Simulation summary

Formula & Space group & Case & Method & Remark & Volume [Å³/atom] & measured \\
\hline
fcc Mo & - & - & SCAN & - & 16 & Mo (Im-3m): volume = 15.57 Å³/atom (diffraction) \\
tetragonal TiWMo₂Si₈ & I4̄m2 & - & PBEsol & - & 13 & - \\
cubic K₃RbO₂ & Pn3̄m & at 4 GPa & PBEsol & - & 20 & - \\
BaSr2Ge3O9 & P4/mmm & +3% biaxial strain in the (110) plane & PBEsol & - & 12 & - \\
monoclinic SnZn₂CdO₄ & Pm & - & PBE & - & 15 & - \\
orthorhombic Ga₄AlAs₄Sb & Imm2 & - & PET-MAD-S 1.6 (machine-learned potential) & - & 24 & - \\
fcc Sn & - & - & PBE & - & 28 & Sn (I41/amd): volume = 27.05 Å³/atom (diffraction) \\
Ti4Si3Ge & Pmmm & +1% biaxial strain in the (010) plane & PET-OMat-S (machine-learned potential) & - & 15 & - \\
orthorhombic HfZr₃O₈ & Pmm2 & +2.4% uniaxial strain along [001] & PET-OMAD-S+D3(BJ) (machine-learned potential) & - & 11 & - \\
monoclinic GeSi₂N₄ & Pm & +2.4% biaxial strain in the (100) plane & PET-OMAD-S (machine-learned potential) & - & 11 & - \\
orthorhombic Mg₃ZnO₄ & Pmmm & - & PBEsol & - & 9 & - \\
monoclinic Na₂H₂SbCl & Pm & - & PBE & - & 23 & - \\
hexagonal InS & P6₃/mmc & - & vdW-DF-cx & - & 26 & InS (Pnnm): volume = 23.29 Å³/atom (diffraction) \\
rhombohedral Bi₂Te₃ & R3̄m & +2.4% biaxial strain in the (0001) plane & PBE+D3 & - & 35 & unstrained Bi2Te3 (R-3m): volume = 33.87 Å³/atom (diffraction) \\
trigonal CdZnTe₂ & P3m1 & - & PBEsol & - & 31 & - \\
tetragonal Fe₂Co₂Pt₃ & I4mm & - & EAM (force field) & doubtful: it relaxed to a cell whose proportions differ from the given one's by over 8% & 12 & - \\
monoclinic Ge₄S₂SeTe & Pm & - & rev-vdW-DF2 & - & 24 & - \\
tetragonal GaAl₂SbAs₂ & I4̄m2 & at 2 GPa & PBE & - & 25 & - \\
monoclinic MgZn₂O₃ & Cm & -1.5% biaxial strain in the (001) plane & LDA & - & 11 & - \\
rock-salt AgBr & Fm-3m & at 6 GPa & LAK & - & 23 & AgBr (Fm-3m) at ambient pressure: volume = 24.07 Å³/atom (diffraction) \\
B2 ScCu & Pm-3m & - & MS2 & - & 17 & volume = 17.26 Å³/atom (diffraction) \\
orthorhombic Ta₃NbO₁₀ & Amm2 & -1.2% biaxial strain in the (001) plane & PET-OMAD-S+D3(BJ) (machine-learned potential) & - & 17 & - \\
tetragonal Ag₂InN₂I & I4̄m2 & +0.5% biaxial strain in the (001) plane & SevenNet-0 (machine-learned potential) & - & 18 & - \\
L12 AuCu3 & Pm-3m & - & r2SCAN & - & 13 & volume = 13.08 Å³/atom (diffraction) \\
rhombohedral SnSiGe₂ & R3m & - & PET-OMAD-S (machine-learned potential) & - & 25 & - \\
orthorhombic In₂TeS & Fmmm & - & r2SCAN & - & 30 & - \\
cubic double perovskite Sr₂CaWO₆ & - & at 4 GPa & PET-MAD-S 1.6+D3(BJ) (machine-learned potential) & - & 14 & Sr2CaWO6 (P21/c) at ambient pressure: volume = 13.84 Å³/atom (293 K, diffraction) \\
orthorhombic SiGeO₄ & Cmmm & - & LDA & - & 8 & - \\
Pb2SiGe3 & P3m1 & +2% biaxial strain in the (0001) plane & PET-OMat-S (machine-learned potential) & - & 30 & - \\
Mn3S2Se & I-4m2 & no spin & revPBE & - & 17 & - \\
TiNb3Li4 & Im-3m & - & PBEsol & - & 15 & - \\
VWN2 & Pmm2 & - & r2SCAN & - & 9 & - \\